monolayer phosphorene on W(110) / r2SCAN+rVV10 with HSE06 band edges (remark: the sheet didn't stay whole; this method failed a lab check: a barrier's change between two contacts, against spectra) / Schottky barrier to the conduction band 0.573 eV / Schottky barrier to the valence band 0.944 eV
K<sub>2</sub>SnCl<sub>6</sub>(100)/CaO<sub>2</sub>(001) heterojunction / r2SCAN+rVV10 with HSE06 band edges / hole barrier from K<sub>2</sub>SnCl<sub>6</sub> into CaO<sub>2</sub> -0.468 eV / electron barrier from CaO<sub>2</sub> into K<sub>2</sub>SnCl<sub>6</sub> -1.88 eV
HgIn(10-14)/NbRu(101) interface, coincidence cell 2 / r2SCAN+rVV10 / interface separation energy 2.45 J m⁻² / shortest nearest-neighbour distance across the interface 2.80 Å / contact potential V<sub>c</sub> -0.243 eV
Mo<sub>3</sub>B<sub>2</sub>(201) on top of ThSe<sub>2</sub>(101) / r2SCAN+rVV10 with HSE06 band edges (remark: this method failed a lab check: a barrier's change between two metals on one substrate) / Schottky barrier to the conduction band -0.0498 eV / Schottky barrier to the valence band 1.10 eV
Sr/a-HfSiO<sub>4</sub> stack / r2SCAN with HSE06 band edges (remark: a learned potential made the glass; doubtful) / Schottky barrier to the valence band 5.15 eV
GeS(001)/CuGaS<sub>2</sub>(110) heterojunction / r2SCAN+rVV10 with HSE06 band edges / hole barrier from GeS into CuGaS<sub>2</sub> 0.197 eV / electron barrier from CuGaS<sub>2</sub> into GeS -0.298 eV
ZrAl<sub>3</sub>(101) on top of rhombohedral GeTe(11-20) / r2SCAN+rVV10 with HSE06 band edges (remark: this method failed a lab check: a barrier's change between two metals on one substrate) / Schottky barrier to the conduction band 0.734 eV
SrNbO<sub>3</sub>(010)/Al(100) interface / r2SCAN+rVV10 / interface separation energy 1.93 J m⁻² / shortest nearest-neighbour distance across the interface 1.93 Å / contact potential V<sub>c</sub> -2.43 eV
YF<sub>3</sub> (P-3c1, No. 165) / r2SCAN meta-GGA / rigidity modulus 59 GPa / E 154 GPa
Ag<sub>3</sub>AsSe<sub>3</sub>(11-20)/BaMg<sub>2</sub>P<sub>2</sub>(10-11) interface / r2SCAN+rVV10 / interface separation energy 0.857 J m⁻² / shortest nearest-neighbour distance across the interface 2.43 Å / interfacial dipole 1.50 eV
interface of InAs with Ga<sub>0.25</sub>In<sub>0.75</sub>As, strained to InAs (001) / HSE06 with spin–orbit coupling / electron barrier from InAs into Ga0.25In0.75As 0.00239 eV / hole barrier from InAs into Ga0.25In0.75As -0.0766 eV / calculated energy gap of InAs 0.300 eV / calculated energy gap of Ga0.25In0.75As 0.226 eV
I4/mmm TiAl3(112) on P63mc BeO(10-10) / r2SCAN+rVV10 / shortest nearest-neighbour distance across the interface 1.99 Å / interfacial dipole 0.617 eV
Al0.125Ga0.875N/GaN on In0.1875Ga0.8125N(0001) / HSE06 with spin–orbit coupling (remark: this method failed a lab check: barrier for holes) / hole barrier from Al<sub>0.125</sub>Ga<sub>0.875</sub>N into GaN -0.0758 eV
RbOs2O6 (Fd-3m) / r2SCAN meta-GGA / average volume per atom 14.4 Å3/atom [measured: volume = 14.34 Å³/atom (2 K, diffraction)]
film of TiN(001) on W-terminated WC(0001) (tungsten carbide type) / r2SCAN+rVV10 / work of interfacial separation per unit area 2.56 J m⁻² / work of adhesion (capped at twice the metal surface energy) 2.56 J m⁻² / θ<sub>c</sub> 64.1 degrees / interfacial separation 2.26 Å
Mo<sub>2</sub>GaC(0001) on top of cubic HfO<sub>2</sub>(111) / r2SCAN+rVV10 with HSE06 band edges (remark: this method failed a lab check: a barrier's change between two metals on one substrate) / Schottky barrier to the conduction band 2.21 eV / Schottky barrier to the valence band 3.22 eV
Hf<sub>3</sub>Bi/a-Al<sub>2</sub>O<sub>3</sub> stack / r2SCAN with HSE06 band edges (remark: a learned potential made the glass; doubtful) / Schottky barrier to the valence band 4.58 eV
I4/mmm In(001) on P4132 Ta3Al2C(100) / r2SCAN+rVV10 / interface separation energy 2.48 J m⁻² / shortest nearest-neighbour distance across the interface 2.35 Å / contact potential V<sub>c</sub> -0.0656 eV
Mg<sub>2</sub>AsN<sub>3</sub> (Cmc2<sub>1</sub>, No. 36), (1 0 0) surface plane / r2SCAN meta-GGA / ionization potential (semilocal DFT) 4.56 eV / electron affinity χ from a semilocal functional 1.30 eV
Li(110)/ScAl<sub>3</sub>N<sub>4</sub>(010) [wurtzite (11-20)] interface / r2SCAN+rVV10 / shortest nearest-neighbour distance across the interface 1.94 Å / interfacial dipole 0.300 eV
CoSi(110)/YAlO<sub>3</sub>(001) interface / r2SCAN+rVV10 / shortest nearest-neighbour distance across the interface 1.69 Å / interfacial dipole 1.55 eV
Ca on top of ZnS(110) / r2SCAN meta-GGA / interfacial energy -5.70 J m⁻²
Im-3m Li(100) on Pm-3m Ni3Si(100), fit 2 / r2SCAN+rVV10 / interface separation energy 2.74 J m⁻² / shortest nearest-neighbour distance across the interface 2.40 Å / contact potential V<sub>c</sub> -1.94 eV
NbTe<sub>4</sub>(100)/cubic GaN(110) interface / r2SCAN+rVV10 (remark: this method failed a lab check: work of separation) / interface separation energy 0.549 J m⁻²
trigonal La<sub>2</sub>O<sub>3</sub>(0001)/La<sub>2</sub>O<sub>2</sub>S(0001) interface / r2SCAN+rVV10 / interface separation energy 2.14 J m⁻² / shortest nearest-neighbour distance across the interface 2.39 Å / interfacial dipole -0.226 eV
W<sub>2</sub>C(101)/cubic HfO<sub>2</sub>(111) interface / r2SCAN+rVV10 / shortest nearest-neighbour distance across the interface 2.04 Å / interfacial dipole 0.324 eV
PtSSe on ZrSe2 / r2SCAN+rVV10 with HSE06 band edges / electron barrier from ZrSe<sub>2</sub> into PtSSe 0.964 eV
Ti<sub>5</sub>Si<sub>3</sub>(10-11)/Ca<sub>3</sub>BN<sub>3</sub>(100) interface / r2SCAN+rVV10 (remark: this method failed a lab check: work of separation) / interface separation energy 2.28 J m⁻²
Au(100)/4H SiC(10-10) interface / r2SCAN+rVV10 / shortest nearest-neighbour distance across the interface 2.13 Å / interfacial dipole 0.0136 eV
bcc W(110)/La<sub>2</sub>Pd<sub>2</sub>O<sub>5</sub>(100) interface / r2SCAN+rVV10 (remark: this method failed a lab check: work of separation) / interface separation energy 1.65 J m⁻²
NiAlGe (F-43m, No. 216) / r2SCAN+rVV10 / DFT (r2SCAN+rVV10) work of adhesion to the ruthenium (0001) surface 3.78 J m⁻²
Ni<sub>3</sub>S<sub>2</sub>(21-31)/BaTi<sub>2</sub>O<sub>5</sub>(10-1) interface, coincidence cell 2 / r2SCAN+rVV10 / shortest nearest-neighbour distance across the interface 1.92 Å / interfacial dipole 1.45 eV